Compound, Space group, System, Theory, Volume [Å³ per atom], expt.
GeSSe, P3m1, -1% uniaxial strain along [0001], PBEsol+D3, 19.9, -
antifluorite Mg2Sn, Fm-3m, -, PET-MAD-S 1.6 (machine-learned potential), 25.6, volume = 25.73 Å³/atom (diffraction)
tetragonal MoRhCo2, P4/mmm, -, DFT (PBEsol), 12.1, -
cubic SrF2, Fm-3m, -, optB88-vdW, 16.5, volume = 16.26 Å³/atom (diffraction)
cubic Mg2Si, Fm-3m, -, r²SCAN+D3(BJ), 20.8, volume = 21.34 Å³/atom (diffraction)
cubic perovskite CsCdF3, Pm-3m, -1% (001) biaxial strain, DFT (PBEsol), 17.6, -
cubic NaI, Fm-3m, -, MS2, 33.5, volume = 33.90 Å³/atom (diffraction)
Nb2SnC MAX phase, -, -, PET-MAD-S 1.6 (machine-learned potential), 16.0, -
hexagonal La2O2S, -, -, DFT (r2SCAN), 19.8, volume = 19.70 Å³/atom (diffraction)
trigonal AuAg2Cd, P-3m1, -, PBEsol+D3(BJ), 16.7, -
trigonal In2ScN3, P-3m1, -, DFT (PBE), 12.5, -
cubic LaCl3, Fm-3m, -, DFT (PBE), 22.7, -
hexagonal ZnS, -, -, DFT (PBEsol), 19.2, volume = 19.81 Å³/atom (diffraction)
tetragonal GaAlN2, P4/mmm, -, PBEsol+D3, 8.9, -
cubic WRuGe2, Fm-3m, -, DFT (PBEsol), 14.3, -
cubic BaSr3Cl8, Pm-3m, -, DFT (PBEsol), 28.5, -